Simulation summary

r2SCAN, intrinsic part, bands filled at 300 K gives Se4Ta5 (space group I4/m, no. 87) a r²SCAN intrinsic SHC for a spin current polarized along its flow direction of 86 ħ/e S/cm and a σSH (r2SCAN) of -252 ħ/e S/cm.

HSE06+D3 predicts that InAl2N3 (space group Cmc21) has a ΔEf of -1.06 eV per atom.

HSE06+D3 gives GaS (space group R3m) a calculated lowest direct bandgap of 2.71 eV, a calculated band gap in the presence of spin-orbit coupling of 2.18 eV, a mass density of 4.06 g/cm^3 and a signed distance to the hull of all other phases (positive above) of -86 meV/atom. In experiments on GaS (3-layer polytype, R3m), the band gap is 2.53 eV (nanostructure, optical). In experiments on GaS (P63/mmc), the density is 3.86 g/cm³ (298 K). In experiments on GaS (hexagonal, P63/mmc), the smallest direct gap is 3.05 eV.

r2SCAN+rVV10 predicts that InRbTe2 (space group I4/mcm, no. 140) has a largest principal value of the r2SCAN BTE lattice thermal conductivity tensor at 300 K of 2.37 W m⁻¹ K⁻¹.

r2SCAN predicts that a (01-15)-oriented CoFe6 surface (space group R-3m, no. 166) has a surface energy σ of 2.63 J/m^2.

r2SCAN predicts that Cu2AlS3 (space group Cc) has a mass density of 3.83 g/cm^3, a signed distance to the hull of all other phases (positive above) of 3 meV/atom, a cohesive energy of the solid of 4.12 eV per atom and a DOS at EF of 0.56 per eV per atom.

r2SCAN gives a (111)-oriented HoPt surface (space group Cmcm, no. 63) a surface energy σ of 1.17 J/m^2.

r2SCAN's bands fitted to HSE06's (with spin-orbit coupling) gives Lu2UO6 (space group P321) (temperature: 900, bands: hse06, carriers: electrons, doping: 19) a HSE06+SOC band gap of the bands used of 3.53 eV.

r2SCANh, of the electrons alone, at long wavelengths predicts that Ca2HoO6Ta (space group P21/c, no. 14) has a refractive index anisotropy (Δn) of 0.022 and a refractive index (RI) of 1.975.

r2SCAN gives As2Mg2Zn (space group P3m1, no. 156) a net magnetic moment μ of 0.00 μB per atom.

PBEsol, with independent particles predicts that Au7Cu3 (space group P4/mmm, no. 123) (gap: HSE06, wavelength: 205, period: 100, width: 30, height: 150) has a 205 nm refractive index (RI) of the film of 1.64 and a k_film(205 nm) of 1.48.

strained cells' stresses (r2SCAN+rVV10) predicts that CdI2-type S2Si has a longitudinal elastic modulus (AMSET input) of 89 GPa.

r2SCAN+rVV10 gives a (11-1)-oriented AsBePSn surface (space group Cc, no. 9) (remark: may be polar) a surface energy σ of 1.17 J/m^2.

r2SCAN+rVV10, with independent particles gives GeSc5Te4 (space group I4/m, no. 87) a k_film(365 nm) of 1.53 and a 365 nm refractive index (RI) of the film of 2.73.

the Bethe-Salpeter equation for an X-ray absorption spectrum (on r2SCAN's bands) predicts that Pr3O4Br (space group Cmcm) (element: O, site: O2) (remark: at one of O's 3 sites) has a Bethe–Salpeter O 1s photoabsorption cross section at the lowest-energy peak of 2.56 Mb.

DD-RSH-CAM with spin-orbit coupling gives GaTe2Y (space group P21/m, no. 11) a calculated Eg^dir − Eg (DD-RSH-CAM) of 0.08 eV.